DFT results

compound & space group & functional & result & lab value \\
\hline
Be1 H6 Li2 Mg1 & No. 2 & HSE & theoretical E$_{g}$ 4.19 eV & - \\
K2Cd(N3)4 & C222 & r²SCAN & heat of formation 0.16 eV/atom & - \\
L10 PtZn & - & r²SCAN & heat of formation -0.63 eV/atom & - \\
Br6 C16 Pd1 Rb4 & No. 6 & a learned potential, on a structure that the potential relaxed and DFT didn't & volume of the MLFF-optimized structure without DFT optimization 19.34 A^3/atom; formation energy from a machine-learning potential on its own relaxed structure without DFT relaxation -0.619 eV/atom; energy relative to competing phases from a machine-learning potential, on a geometry optimized with the potential but not with DFT 30 meV per atom & - \\
RbInS2 & I4/mcm & an optimally tuned hybrid with spin-orbit coupling & theoretical E$_{g}$ 3.95 eV & - \\
C4 Nb1 Ta2 U1 & No. 166 & r²SCAN & mass per unit volume 12.83 g cm⁻³; E$_{hull}$ (compound itself excluded from the hull) 0 meV per atom; cohesive energy per atom 7.92 eV/atom; density of states at the Fermi level 0.50 per eV per atom & - \\
Cu1 Hf1 K1 S3 & No. 63 & an optimally tuned hybrid (PBE-based) & tuned fraction of short-range exact exchange 30.1 %; Wannier spread Ω of the orbital used for tuning 2.27 Å² & - \\
cubic BaPbO3 & Pm-3m & r²SCAN & average volume per atom 15.8 A^3/atom & BaPbO3 (C2/m): volume = 15.47 Å³/atom (diffraction) \\